DFT results

PET-OMAD-S (machine-learned potential) gives Tl₂TeS₄ in I4/m, no. 87 a formation enthalpy of -0.07 eV/atom.
Measurements on CuS (P63/mmc) find a volume of 17.04 Å³/atom (diffraction). MACE-MPA-0 (machine-learned potential) gives CuS in F-43m an average volume per atom of 18.0 Å³ per atom.
LDA gives LiCuSc₂Se₄ in I4̄2m, no. 121 a formation enthalpy of -1.16 eV/atom.
AM05 gives L10 VIr in P4/mmm a lowest zone-center optical phonon frequency (negative if imaginary) of 184.0 cm-1.